First-principles data

As measured, unstrained AgInO2 (3-layer polytype, R-3m) has a smallest direct gap of 3.0 eV (powder, diffuse reflectance). 3R-silver indium oxide (-2.4% isotropic strain within the (10-10) plane) was studied in DFT (PBEsol), where its calculated E_g^dir equals 1.169 eV.